Simulation summary

- beta-Ag2Te(001) surface, film 15.2 angstroms in thickness: PBE+D4 work function 4.15 eV
- Ge2SiN4(010) surface (P21/m), film 6.1 angstroms in thickness: MACE-MPA-0+D3(BJ) (machine-learned potential) surface energy 2.25 J/m²
- HfSiC2 (R3m): DFT (PBEsol) lattice constant a 3.287 Å, lattice constant c 16.72 Å, density 7.345 g/cm³, mean distance to the nearest neighbour 1.967 Å, shortest distance between two atoms 1.893 Å
- Cd2I3Cl (R-3m), neutral Cl-on-I antisite, 24-atom cell, from the pure elements: DFT-LDA formation energy -0.42 eV
- TiO2 (titanium oxide) (P3121), (10-11) face, film 3.9 angstroms in thickness: LDA+U surface energy 0.55 J/m² [expt.: TiO2 (rutile, P42/mnm): mean surface energy 2.2 J/m² (surface enthalpy)]
- Ti2N2ClBr (R3m), sheet, 1 layer: revPBE (remark: doubtful) ionization potential 5.94 eV
- PtNiGeSi(010) surface (Pmc21), film 17.9 angstroms in thickness: DFT (PBEsol) (remark: doubtful: it includes the strain energy of another functional's geometry) surface energy 2.14 J/m²
- Mg2ZnO3 (P-3m1): DFT (PBEsol) lattice constant a 2.997 Å, lattice constant c 7.308 Å, density 4.732 g/cm³, mean distance to the nearest neighbour 2.107 Å, mean distance from Mg to its 6 nearest neighbours 2.106 Å
- stephanite (Ag5SbS4): SevenNet-0 (machine-learned potential) volume 22.7 Å³ per atom [expt.: volume 20.87 Å³/atom (diffraction)]
- ordered In0.8Ga0.2Sb (Cm), Pb_{In} center (site 3 of 4), substitution level 1/12: r2SCAN meta-GGA (remark: doubtful) density of states within about 0.4 eV of the Fermi level 0.109 states/eV per atom
- La2GaAl2As (lanthanum gallium aluminum arsenide) (Imm2): MACE-MPA-0 (machine-learned potential) (remark: without LO-TO splitting) highest zone-center phonon frequency 345 cm⁻¹
- Zn2NCl (P3m1), sheet, 4 layers: r2SCAN+D3(BJ) (remark: doubtful) work function 2.84 eV
- ordered Ta1.5Nb0.5O5 (Amm2), Vac_{Ta}^× center (site 1 of 3), relative to the pure elements, supercell of 28 atoms: DFT (PBE) formation energy 18.52 eV
- Cs2Ag2TiTe4 (cesium silver titanium telluride) (P42/mcm): DFT (PBEsol) volume 34.2 Å³ per atom
- ordered Sn0.75Si0.25S2 (C2/m): DFT-LDA (remark: doubtful: it includes the strain energy of another functional's geometry) formation energy -0.53 eV per atom
- wurtzite AlN(11-20) surface, film 6.3 angstroms in thickness: HSE06@PBE ionization potential 6.75 eV [expt.: AlN (P63mc): ionisation energy 9.5 eV (air-exposed epitaxial film, unchanged after sputter and anneal, synchrotron ARUPS)]